We ran PBE on tetragonal Ba3SnTi2O9 in P4/mmm (at 4 GPa) and found that its change in cell volume is -2.443 %.
We ran PBEsol on hexagonal W4MoN5 in P-6m2 (+1% uniaxial strain along [0001]) and found that its cell length a is 2.838 Å, its cell length c is 14.50 Å, its D_calc is 14.80 g cm⁻³, its avg. NN distance rNN is 2.177 Å, its minimum first-shell distance around N is 2.150 Å and its largest N–ligand distance in the first coordination shell is 2.218 Å.
When Au2SO4 in Fddd is calculated with HSE06, the theoretical bandgap is 2.26 eV.
When orthorhombic Ta3VC4 in Pmmm (on the lattice of Ta3NbC4) is calculated with revTPSS, the D(E) averaged from about 0.2 eV below to about 0.2 eV above EF is 0.410 states/eV per atom.
We ran PBEsol on orthorhombic Al4P2BiSb in Pmm2 (+2.4% uniaxial strain along [010]) (remark: without LO-TO splitting) and found that its highest phonon wavenumber at q = 0 (without LO–TO splitting) is 376 1/cm.
Experimentally, PbSe (Fm-3m) has a formation enthalpy of -102.9 kJ/mol (298 K). When orthorhombic lead monoselenide in Cmcm is calculated with revPBE (remark: doubtful: it includes the strain energy of another functional's geometry), the formation energy from the elements is -0.47 eV/atom.
When monoclinic InGaSb2 in Cc is calculated with PET-MAD-S 1.6+D3(BJ) (machine-learned potential), the formation energy from the elements is -0.18 eV/atom.
We ran PBEsol on tetragonal Li6BiAs in P4/mmm and found that its mean atomic volume is 16.4 Å^3/atom.
We ran SevenNet-l3i5 (machine-learned potential) on trigonal Cu2AlGaO4 in P-3m1 (-1.6% biaxial strain in the (10-10) plane) and found that its mean atomic volume is 10.6 Å^3/atom.
We ran PBE on SiSn in Pmma (+1.5% biaxial strain in the (001) plane) and found that its strain-induced change in total energy is 3.619 meV/atom and its avg. in-plane stress (+ = tension) is 1.366 GPa.
Measurements on WS2 (P63/mmc) at ambient pressure find a volume of 17.68 Å³/atom (diffraction). When hexagonal tungsten(IV) sulfide in P6_3/mmc (at 2 GPa) is calculated with MACE-MPA-0+D3(BJ) (machine-learned potential), the mean atomic volume is 17.3 Å^3/atom.
When tetragonal Li6O2ClBr in P4/mmm (+1.2% uniaxial strain along [001]) is calculated with PBE, the average Poisson strain is -0.313 %.
When tetragonal In3Al2P5 in I-4m2 (+2% biaxial strain in the (001) plane) is calculated with PBEsol, the mh* (harmonic average over directions) is 0.222 mₑ, the strain-induced change in total energy is 5.598 meV/atom and the avg. in-plane stress (+ = tension) is 1.903 GPa.
We ran PBEsol on monoclinic ZrTiH2 in Pm (+0.75% biaxial strain in the (001) plane) and found that its D(E) averaged from about 0.4 eV below to about 0.4 eV above EF is 0.646 states/eV per atom.
When orthorhombic AuAsS in Pnma is calculated with PBEsol (remark: doubtful: it includes the strain energy of another functional's geometry), the formation energy from the elements is 0.06 eV/atom.
When CdZnSSe in P3m1 is calculated with PBE, the mean atomic volume is 24.8 Å^3/atom.
We ran PBE+D3 on rhombohedral Cd2SSe in R3m and found that its C33 is 86.47 GPa, its C44 is 12.49 GPa, its polycrystalline Poisson's ratio ν (Hill average) is 0.381, its polycrystalline P-wave velocity is 3.853 km/s, its S-wave velocity of the polycrystalline material is 1.691 km/s and its Debye temperature derived from elastic moduli is 189.4 K.
We ran HSE06@PBE on LaYO3 in P-3m1 (-1.6% biaxial strain in the (0001) plane) and found that its theoretical bandgap is 5.78 eV.
When monoclinic Ce2Pt2CdPb in Cm (+4.5% biaxial strain in the (001) plane) is calculated with PBE (remark: doubtful), the strain-induced change in total energy is 30.17 meV/atom.
We ran PBE on tetragonal Ga2S2Te in I4/mmm and found that its D_calc is 5.452 g cm⁻³, its avg. NN distance rNN is 2.698 Å, its cell length a is 4.650 Å, its cell length c is 9.328 Å and its average of the 5 shortest interatomic distances from the Ga site is 2.554 Å.
When trigonal TaSiC2 in P3m1 (on the lattice of TiSiC2) is calculated with SCAN, the theoretical bandgap is 0.00 eV.
When rhombohedral GaAlAsSb in R3m (-2% uniaxial strain along [0001]) is calculated with PBEsol (remark: without LO-TO splitting), the highest phonon wavenumber at q = 0 (without LO–TO splitting) is 326 1/cm.
As measured, Ti3Al (P63/mmc) has a formation enthalpy of -100 kJ/mol. We ran PBEsol on Ti3Al in P63/mmc and found that its formation energy from the elements is -0.29 eV/atom.
When monoclinic Sr2Zr2Ir4Ga in C2/m is calculated with optB88-vdW, the mean atomic volume is 21.1 Å^3/atom.